At the r2SCAN0 level, tetragonal TiPbO3 [P4mm] shows a calculated band gap E_g of 4.24 eV.

At the HSE03 level, InCu2LaO4 [C2/m] (-2% (001) biaxial strain) shows a calculated band gap E_g of 2.20 eV.

According to DFT-HSE06, cubic perovskite CoSrO3 (-2.4% (001) biaxial strain) has a calculated band gap E_g of 0.00 eV.

According to DFT (LDA), SnSrCa2F8 [P4mm] has a calculated band gap E_g of 3.67 eV.

According to DFT-PBE, CsCl-type AgF (-1% (001) biaxial strain) has a calculated band gap E_g of 0.00 eV. Experiment gives unstrained AgF (phase not stated) a band gap of 2.8 eV (single crystal, indirect).

At the HSE06@PBE level, MoWSe2Te2 [P-6m2] (+1% (0001) biaxial strain) (remark: doubtful: the step to a band edge, which was taken from another method's bands, may not hold here) shows a calculated band gap E_g of 0.86 eV.

At the optB88-vdW level, WMoS4 [P-6m2] (+3% biaxial strain in the (0001) plane, other dimensions held) shows a calculated band gap E_g of 0.42 eV. Experiment gives unstrained WMoS4 (alloy, P63/mmc) a band gap of 1.4 eV (photoluminescence at ambient conditions).

At the PBE0 level, wurtzite InSb shows a calculated band gap E_g of 0.86 eV. Experiment gives InSb (zincblende, F-43m) a band gap of 0.18 eV (298 K).

At the DFT-PBE level, AlCu3Pt [R3m] shows a calculated band gap E_g of 0.00 eV.

According to rSCAN, AlYO3 [R-3c] (+1% (0001) biaxial strain) has a calculated band gap E_g of 5.53 eV.

According to r2SCAN+rVV10, InAlB2N4 [P3m1] has a calculated band gap E_g of 0.24 eV.

According to rev-vdW-DF2, SnMgSSe [P-6m2] (pressure: 4.5 GPa) has a calculated band gap E_g of 0.00 eV.

According to GW (G0W0 from PBE), Al2GaScN4 [P-42m] (pressure: 5 GPa) has a calculated band gap E_g of 4.32 eV.

At the DFT-r2SCAN level, cubic Sb2Pb2O7 shows a calculated band gap E_g of 0.00 eV.

At the DFT-r2SCAN level, rock-salt LiCl (+1.5% (110) biaxial strain) shows a calculated band gap E_g of 7.09 eV. In experiments on unstrained LiCl (NaCl structure, Fm-3m), the band gap is 9.4 eV.

At the DFT-PBE level, GaBO3 [R-3c] (fixed AlBO3 cell) shows a calculated band gap E_g of 4.91 eV.

According to PBE0@PBE, WMoTe4 [P-6m2] (-1.5% biaxial strain in the (0001) plane) has a calculated band gap E_g of 1.70 eV.

According to PBE0@PBE, SiO2 [P6422] (+3% biaxial strain in the (0001) plane) has a calculated band gap E_g of 8.00 eV. Experimentally, unstrained SiO2 (phase not stated) has a band gap of 9.0 eV (indirect).

At the PBE+D3 level, LiBiO3 [R-3c] shows a calculated band gap E_g of 0.33 eV. In experiments on LiBiO3 (Pccn), the optical gap is 1.8 eV (diffuse reflectance).

According to DFT-PBE, Ru3PbO8 [C2/m] (-2% axial strain in the [001] direction) has a calculated band gap E_g of 0.00 eV.

At the DFT-PBEsol level, Pd10YNa [P6/mmm] shows a calculated band gap E_g of 0.00 eV.

At the revTPSS level, ordered InP0.2As0.8 [I-4m2] shows a calculated band gap E_g of 0.00 eV.

According to DFT (LDA), SnSi2O6 [C2] has a calculated band gap E_g of 3.05 eV.

According to PBE+D3(BJ), AgAsS2 [R-3m] has a calculated band gap E_g of 0.19 eV. In experiments on AgAsS2 (C2/c), the band gap is 1.95 eV (powder, diffuse reflectance absorption edge).